SnSi5C2Ge4 (P1), neutral Si vacancy (site 3 of 5), 24-atom cell, from the pure elements
functional: DFT-PBEsol
remark: doubtful: it relaxed to a cell whose proportions differ from the given one's by over 8%
formation enthalpy: 0.80 eV

Cs4RhO4 (I4/m), (100) face, d_slab = 12.9 Å
functional: WC
remark: not the ground state
maximum local spin moment: 1.521 μ_B

V4GaSi (P4/mmm)
functional: DFT-r2SCAN
electronic density of states near the Fermi level (within about 0.4 eV): 0.731 states/eV per atom

Ba2Pt3CuGe4 (C222), substitutional nickel impurity at the platinum site (4-fold site), 1 in every 9 substituted
functional: DFT-PBEsol
energy of substitution: 0.83 eV

orthorhombic AgCNS (Pnnm)
functional: DFT-HSE06
calculated max. energy gap near EF: 3.472 eV
calculated energy separation between the highest filled and lowest empty states: 3.472 eV
experiment: AgCNS (C2/c): band gap 3.4 eV (powder, nanostructure, diffuse reflectance)

Nb8Pd, slab cut parallel to the (001) plane, ~14 Å slab cut parallel to {110} of the cubic parent structure, with Zr occupying the outermost Nb sites
functional: DFT (LDA)
electronic density of states near the Fermi level (within about 0.2 eV): 1.376 states/eV per atom

Hf8C4N (R-3m), substitutional zirconium impurity at the hafnium site (3-fold site), 1 in every 16 substituted
functional: optB88-vdW
electronic density of states near the Fermi level (within about 0.4 eV): 0.365 states/eV per atom

Ru2Co2NiRh (Pmm2)
functional: optPBE-vdW
electronic density of states near the Fermi level (within about 0.4 eV): 1.350 states/eV per atom
spin polarization near the Fermi level: -18.62 %
maximum local spin moment: 1.491 μ_B